Computed values

hexagonal BErNi4 (P6/mmm, #191) | r2SCAN | resistivity ρ_a at T = 300 K: 29 micro-ohm cm | resistivity parallel to c at 300 K: 10 micro-ohm cm
hexagonal scandium monosulphide (P63/mmc, #194) | r2SCAN | resistivity ρ_a at T = 300 K: 37 micro-ohm cm | resistivity parallel to c at 300 K: 110 micro-ohm cm [experiment: ScS (Fm-3m): resistivity = 20 μΩ cm (300 K)]
tetragonal AlHfIr2 (I4/mmm, #139) | PBEsol + spin-orbit coupling | resistivity ρ_a at T = 300 K: 110 micro-ohm cm | resistivity parallel to c at 300 K: 4.4 micro-ohm cm
LaRh2Zn4 (P42/mnm) | r2SCAN | resistivity ρ_a at T = 300 K: 24 micro-ohm cm | resistivity parallel to c at 300 K: 16 micro-ohm cm
hcp Hf (P63/mmc) | PBEsol + spin-orbit coupling | resistivity ρ_a at T = 300 K: 35 micro-ohm cm | resistivity parallel to c at 300 K: 32 micro-ohm cm [experiment: resistivity = 32 μΩ cm (hexagonal, single crystal, in the basal plane, 273 K), resistivity = 32.7 μΩ cm (hexagonal, single crystal, along c, 273 K)]
hexagonal Hf3N (P6322, #182) | PBEsol + spin-orbit coupling | resistivity ρ_a at T = 300 K: 87 micro-ohm cm | resistivity parallel to c at 300 K: 36 micro-ohm cm
tetragonal Cr2Si2Th (I4/mmm, #139) | PBEsol | resistivity ρ_a at T = 300 K: 88 micro-ohm cm | resistivity parallel to c at 300 K: 120 micro-ohm cm
trigonal In3Pd2 (P-3m1, #164) | r2SCAN | resistivity ρ_a at T = 300 K: 7.8 micro-ohm cm | resistivity parallel to c at 300 K: 12 micro-ohm cm
hexagonal H2Ni2Th (P6/mmm, #191) | PBEsol + spin-orbit coupling | resistivity ρ_a at T = 300 K: 23 micro-ohm cm | resistivity parallel to c at 300 K: 11 micro-ohm cm
tetragonal N5Ti4 (I4/m, #87) | r2SCAN | resistivity ρ_a at T = 300 K: 85 micro-ohm cm | resistivity parallel to c at 300 K: 64 micro-ohm cm
tetragonal GeTa2 (I4/mcm, #140) | PBEsol + spin-orbit coupling | resistivity ρ_a at T = 300 K: 94 micro-ohm cm | resistivity parallel to c at 300 K: 62 micro-ohm cm [experiment: GeTa2 (phase not stated): resistivity = 330 μΩ cm (298 K)]
hexagonal Cu2Mg3PdY3 (P-62m, #189) | r2SCAN | resistivity ρ_a at T = 300 K: 66 micro-ohm cm | resistivity parallel to c at 300 K: 33 micro-ohm cm
YScPd (Pnma) | r2SCAN | resistivity ρ_a at T = 300 K: 190 micro-ohm cm | 300 K resistivity in the b direction: 75 micro-ohm cm | resistivity parallel to c at 300 K: 130 micro-ohm cm
α-MgPd3 (I4/mmm) | r2SCAN | resistivity ρ_a at T = 300 K: 15 micro-ohm cm | resistivity parallel to c at 300 K: 29 micro-ohm cm
rhombohedral In3Te4 (R-3m, #166) | PBEsol + spin-orbit coupling | resistivity ρ_a at T = 300 K: 44 micro-ohm cm | resistivity parallel to c at 300 K: 94 micro-ohm cm
C40 tantalum digermanide | PBEsol + spin-orbit coupling | resistivity ρ_a at T = 300 K: 41 micro-ohm cm | resistivity parallel to c at 300 K: 38 micro-ohm cm [experiment: resistivity = 70.5 μΩ cm (298 K)]
tetragonal Ta2Te (P4/nmm, #129) | r2SCAN | resistivity ρ_a at T = 300 K: 170 micro-ohm cm | resistivity parallel to c at 300 K: 730 micro-ohm cm
tetragonal MnZn2 (I41/amd, #141) | PBEsol | resistivity ρ_a at T = 300 K: 15 micro-ohm cm | resistivity parallel to c at 300 K: 80 micro-ohm cm
Zr3Si2 (P4/mbm) | r2SCAN | resistivity ρ_a at T = 300 K: 36 micro-ohm cm | resistivity parallel to c at 300 K: 31 micro-ohm cm
hexagonal InLaPt (P-62m, #189) | PBEsol + spin-orbit coupling | resistivity ρ_a at T = 300 K: 86 micro-ohm cm | resistivity parallel to c at 300 K: 45 micro-ohm cm
In4Sb3Se (I-42m) | PBEsol + spin-orbit coupling | resistivity ρ_a at T = 300 K: 46 micro-ohm cm | resistivity parallel to c at 300 K: 76 micro-ohm cm
tetragonal AuGeIn2Sr (I4mm, #107) | PBEsol + spin-orbit coupling | resistivity ρ_a at T = 300 K: 15 micro-ohm cm | resistivity parallel to c at 300 K: 47 micro-ohm cm
U2Ti (P6/mmm) | PBEsol + spin-orbit coupling | resistivity ρ_a at T = 300 K: 69 micro-ohm cm | resistivity parallel to c at 300 K: 61 micro-ohm cm
tetragonal BaMg2Si2 (I4/mmm, #139) | r2SCAN | resistivity ρ_a at T = 300 K: 59 micro-ohm cm | resistivity parallel to c at 300 K: 81 micro-ohm cm
Pd4Au3In (I4/mmm) | PBEsol + spin-orbit coupling | resistivity ρ_a at T = 300 K: 5.5 micro-ohm cm | resistivity parallel to c at 300 K: 5.7 micro-ohm cm
D019 Ir3Mo | r2SCAN | resistivity ρ_a at T = 300 K: 15 micro-ohm cm | resistivity parallel to c at 300 K: 15 micro-ohm cm
Zr6Bi2P (P-62m) | PBEsol + spin-orbit coupling | resistivity ρ_a at T = 300 K: 220 micro-ohm cm | resistivity parallel to c at 300 K: 97 micro-ohm cm
rhombohedral EuS2Tl (R-3m, #166) | PBEsol | resistivity ρ_a at T = 300 K: 61 micro-ohm cm | resistivity parallel to c at 300 K: 2700 micro-ohm cm
BaAl2Si2 (I4/mmm) | r2SCAN | resistivity ρ_a at T = 300 K: 32 micro-ohm cm | resistivity parallel to c at 300 K: 40 micro-ohm cm
hafnium indium carbide MAX phase | r2SCAN | resistivity ρ_a at T = 300 K: 9.2 micro-ohm cm | resistivity parallel to c at 300 K: 46 micro-ohm cm [experiment: resistivity = 20 μΩ cm (polycrystal, 295 K), resistivity = 55 μΩ cm (211 MAX phase, 300 K)]
Hf3Cu4Si2 (P-62m) | PBEsol + spin-orbit coupling | resistivity ρ_a at T = 300 K: 60 micro-ohm cm | resistivity parallel to c at 300 K: 59 micro-ohm cm
Zn15Ga (P-6m2) | r2SCAN | resistivity ρ_a at T = 300 K: 12 micro-ohm cm | resistivity parallel to c at 300 K: 13 micro-ohm cm